KTaP₂ (I4̄2d, tetragonal) by r2SCAN → calculated density 3.79 g cm⁻³, energy above the convex hull of competing phases 372 meV/atom, cohesive energy per atom 4.31 eV per atom
Ac₂SiF₂ (P3̄m1, trigonal) by r2SCAN+rVV10 → volume 24.8 A^3/atom
Rb₄NaCuO₃ (C2/m, monoclinic) by HSE06 → calculated minimum direct energy gap 2.24 eV, calculated band gap in the presence of spin-orbit coupling 2.10 eV
Ba₅(BO₃)₃Br (Pnma, orthorhombic) by r2SCAN+rVV10 → bulk elastic modulus 55 GPa
strontium peroxide (SrO₂) (C2/c, monoclinic) by HSE06 → calculated minimum direct energy gap 5.30 eV
double perovskite Mn₂CrSbO₆ by r2SCAN+U → E_f -2.00 eV per atom
LiBe2BO4 (I-42m) by r2SCAN → volume 6.9 A^3/atom
MgRhVO4 (Imma) by SCAN → volume 10.8 A^3/atom
LaAlTeO₆ (P3̄1c, trigonal) by an estimate of Ce³⁺'s light (r2SCAN+U ΔSCF and a learned potential's force constants) → estimated Stokes shift of the Ce³⁺ emission 0.40 eV, estimated FWHM of each of the two Ce³⁺ emission bands at room temperature 298 meV
Zn₃₂S₃₁ (P4̄3m, cubic) by HSE06 → calculated band-gap energy 3.20 eV
Zn₂Ti₃O₈ (P1, triclinic) by HSE06 → E_f -2.68 eV per atom
NaBa₂La(CN₂)₄ (P422, tetragonal) by an estimate of Ce³⁺'s light (PBEsol ΔSCF and a learned potential's force constants) → estimated Stokes shift of the Ce³⁺ emission 0.45 eV, estimated FWHM of each of the two Ce³⁺ emission bands at room temperature 284 meV
NbNiAl (F4̄3m, cubic) by r2SCAN → calculated density 6.25 g cm⁻³, cohesive energy per atom 5.30 eV per atom
Sr₄AuAsS₂ (I4/mmm, tetragonal) by r2SCAN → volume 29.9 A^3/atom
SmTa₂₆C₂₇ (Cm, monoclinic) by r2SCAN → volume 11.5 A^3/atom
AgNiVO₄ (P4₁22, tetragonal) by HSE06 → calculated minimum direct energy gap 2.87 eV, calculated band gap in the presence of spin-orbit coupling 2.72 eV
La₂Y₆₈Hf₃Mo₁₁O₁₄₄ (P1̄, triclinic) by r2SCAN → volume 13.5 A^3/atom
Sr₃SbBr₃ (I4₁32, cubic), substitutional Se impurity at the Br site (Se(Br)) by the study of a defect (r2SCAN, against HSE06's band edges, with one trapped carrier's self-interaction removed) → energy of formation of the defect with the Fermi energy at the gap centre, in the growth limit that favours it 0.63 eV
Mg8Ni15PtO24 (Cmm2) by r2SCAN+U → net magnetization 0.04 μ_B/atom
Mn4Fe3CuAs4 (P4/nmm) by r2SCAN → volume 14.7 A^3/atom
CaV2O6 (Pbcn) by r2SCAN → calculated density 3.89 g cm⁻³, energy above the convex hull of competing phases 10 meV/atom, cohesive energy per atom 5.97 eV per atom
B2 rhodium aluminide by r2SCAN → shear modulus G 117 GPa, modulus of elasticity 298 GPa
tetragonal zinc orthotitanate by r2SCAN → E_f -2.36 eV per atom [experiment: formation enthalpy -1649.8 kJ/mol (tetragonal, 298 K)]
Fe₁₃O₂₀ (P2₁/c, monoclinic) by r2SCAN → calculated density 5.29 g cm⁻³, energy above the convex hull of competing phases 17 meV/atom, cohesive energy per atom 5.21 eV per atom
Mg₁₁Zn₄TiS₁₆(11̄2) (P1, triclinic) by r2SCAN → E_surf 0.60 J m⁻²
NaTa₁₂Nb₄W₅TeSe (P4mm, tetragonal) by r2SCAN → shear modulus G 49 GPa, modulus of elasticity 132 GPa
Li4Sr2SbTe2Br (P3m1) by r2SCAN+rVV10 → volume 28.5 A^3/atom
LiCu₃Ge₂O₆ (C2/m, monoclinic) by HSE06 → calculated band-gap energy 2.48 eV
CuSiAsS (P3m1), (10-12) surface by r2SCAN (remark: may be polar) → E_surf 0.72 J m⁻²
Ni₃₈TeO₄₀ (Cm, monoclinic) by r2SCAN+U → E_f -1.19 eV per atom
TlGaO₂(OH)₂ (Cm, monoclinic) by r2SCAN+rVV10 → net magnetization 0.00 μ_B/atom
cubic perovskite barium germanate(221) by r2SCAN+rVV10 → E_surf 1.26 J m⁻²